In experiments on unstrained BaHgSe2 (Pmc21), the band gap is 1.56 eV (optical diffuse reflectance spectroscopy). When BaHgSe2 (Amm2) (+1% uniaxial strain along [100]) is calculated with Hartree-Fock, the calculated Eg (direct) is 7.442 eV. We ran r²SCAN on Zn3Ga2Se6 (R3) (+2% uniaxial strain along [0001], other dimensions held) and found that its lowest q = 0 optical phonon frequency ν_opt (minus sign if imaginary) is 56.30 cm^-1, its ε∞ (isotropic average) is 6.466 and its directionally averaged long-wavelength refractive index is 2.543. We ran GGA-PBEsol on BaSb (C2/m) and found that its transverse sound velocity vt of the polycrystalline aggregate is 1.660 km s⁻¹ and its elastic-constant Debye temperature TD is 163.7 K. When Au2PtPd3Hf2 (C222) is calculated with RPA@r2SCAN, the HfPd2Au–HfPt2Au mixing energy (I4/mmm endmembers as reference) is -7.839 meV atom⁻¹. We ran r²SCAN on ZnAgCuGeS4 (I-4) (under +3.38% shear between [110] and [001]) (remark: without LO-TO splitting) and found that its top zone-centre optical mode is 367 cm^-1. We ran HSE06+D3(BJ) on ordered Zr0.5Ti0.5SeTe (P3m1) (remark: without LO-TO splitting) and found that its top zone-centre optical mode is 312 cm^-1. When AgZn3Ca8 (P422) is calculated with r²SCAN, the length of lattice vector a is 7.456 Å, the lattice parameter c is 6.694 Å, the ρ_calc is 2.787 g/cm3 and the nearest-neighbor distance averaged over all atoms is 3.213 Å. When CoPdGe4 (R-3m) is calculated with GGA-PBEsol, the lowest q = 0 optical phonon frequency ν_opt (minus sign if imaginary) is 59.36 cm^-1. When TiSi4C5 (I-4m2) is calculated with r²SCAN, the B0 is 212 GPa. When Cu2AgNi (I-4m2) is calculated with EAM (force field) (remark: without LO-TO splitting), the top zone-centre optical mode is 236 cm^-1. When AlMoC (P4/nmm) (lattice parameters set to NbAlC values) is calculated with HSE, the calculated VBM–CBM gap is 0.0 eV. Measurements on unstrained SnSrO3 (orthorhombic perovskite, Pnma) find a band gap of 4.27 eV (indirect). When SnSrO3 (C2/m) (lattice parameters set to CaSnO3 values) is calculated with HISS, the calculated VBM–CBM gap is 5.0 eV.